DFT results

Task: estimate the SevenNet-l3i5+D3(BJ) (machine-learned potential) result for Cd3Bi2S2Cl8 in C2/m.
Answer: bulk modulus 32 GPa

Q: What does LDA give for HfNbS3Te in P3m1 (remark: doubtful)?
A: The D(E) averaged from about 0.2 eV below to about 0.2 eV above E_F is 0.568 states/eV per atom.

Task: estimate the rVV10 result for C5H4F2OS2 in C2/c (remark: doubtful).
Answer: electron effective mass 2.08 m_0

Q: What does HISS give for Ni5Al in Pmmn (remark: doubtful: it relaxed to a cell whose proportions differ from the given one's by over 8%)?
A: The D(E) averaged from about 0.4 eV below to about 0.4 eV above E_F is 0.252 states/eV per atom, the spin polarization near E_F is -6.68 % and the maximum local spin moment is 0.998 μ_B.

Task: estimate the r2SCAN result for Ag4PbGeS6 in Cm (at 8 GPa).
Answer: D(E) averaged from about 0.4 eV below to about 0.4 eV above E_F 0.237 states/eV per atom

Q: What does r2SCAN+rVV10 give for Hf2CoCu3Al2 in P3m1 (uniaxial strain ε = +0.8% along [11-20])?
A: The volume is 14.7 Å^3/atom.

Task: estimate the PET-OMat-S (machine-learned potential) result for ordered Hf0.6Zr0.4O2 in R-3m.
Answer: Hill shear modulus 110.7 GPa, modulus of elasticity (Hill average) 287.6 GPa, elastic modulus C11 379.6 GPa, elastic modulus C12 142.4 GPa, elastic modulus C13 194.7 GPa and elastic modulus C33 327.4 GPa

Task: estimate the HSE06@PBE result for Ga2Al4P5As in Cm (+2% biaxial strain in the (001) plane).
Answer: computed lowest direct band-gap energy E_dir 2.411 eV

Q: What does HSE06 give for Cd3HfRh8 in P3m1?
A: The D(E) averaged from about 0.4 eV below to about 0.4 eV above E_F is 0.442 states/eV per atom.

Q: What does vdW-DF-C09 give for BaOsN3 in Pmc21 (at the lattice parameters of BaFeN3)?
A: The D(E) averaged from about 0.2 eV below to about 0.2 eV above E_F is 0.294 states/eV per atom.

Q: What does r2SCAN give for HfTaC2 in R-3m (under biaxial strain of -2% in the (10-10) plane)?
A: The D(E) averaged from about 0.2 eV below to about 0.2 eV above E_F is 0.255 states/eV per atom, the average Fermi velocity is 7.920 10⁵ m/s and the average in-plane stress (tensile positive) is -14.08 GPa.

As measured, unstrained CoFe (Pm-3m) has a volume of 11.66 Å³/atom (diffraction).
Task: estimate the LDA result for CsCl-type CoFe (under biaxial strain of +3% in the (110) plane).
Answer: volume 11.0 Å^3/atom

Q: What does PET-MAD-S 1.6 (machine-learned potential) give for Rh7Al in Fm-3m (remark: without LO-TO splitting)?
A: The highest phonon wavenumber at q = 0 (without LO–TO splitting) is 276 cm^-1.

Q: What does r2SCAN give for AgCu2F4 in P-42m (under 1 GPa)?
A: The R(589 nm) is 3.369 %, the 589 nm refractive index is 1.381, the k at 589 nm is 0.218, the 193 nm refractive index is 1.564 and the k at 193 nm is 0.285.

Q: What does AM05 give for Ag3AlF8 in C222 (+1% uniaxial strain along [100])?
A: The D(E) averaged from about 0.4 eV below to about 0.4 eV above E_F is 0.533 states/eV per atom.

Task: estimate the r2SCAN result for Hf6MoCu in Pmmm.
Answer: bulk modulus 118 GPa

Task: estimate the rVV10 result for Ti3Cu2In3 in P-62m (under biaxial strain of +0.8% in the (0001) plane).
Answer: volume 17.9 Å^3/atom

Q: What does r2SCAN give for In6N4PAs in P3m1 (under biaxial strain of -2% in the (0001) plane)?
A: The lattice strain perpendicular to the (0001) planes is 1.360 %.

Task: estimate the PBE0@PBE result for ordered In0.25Ga0.5Al0.25As in Pm (uniaxial strain ε = +1.5% along [100]).
Answer: computed energy band gap 1.49 eV

Task: estimate the HSE06+D3 result for C4H12Br4CuN2 in C2/c (under 3 GPa).
Answer: net magnetization 0.04 μB per atom

Task: estimate the MACE-MPA-0 (machine-learned potential) result for Ca3MgTe4O16 in C2 (remark: without LO-TO splitting).
Answer: highest phonon wavenumber at q = 0 (without LO–TO splitting) 749 cm^-1

Task: estimate the r2SCAN result for Ba2CoPO6 in Fm-3m (ferromagnetic configuration).
Answer: net magnetization 0.40 μB per atom

Task: estimate the r2SCAN+D3(BJ) result for VSe5 in Cmcm (ferromagnetic configuration) (remark: doubtful).
Answer: D(E) averaged from about 0.4 eV below to about 0.4 eV above E_F 0.158 states/eV per atom

Task: estimate the PBEsol+DMFT result for MnFeNi4Ga2 in P4/mmm (uniaxial strain ε = +3% along [001]).
Answer: computed energy band gap 0.00 eV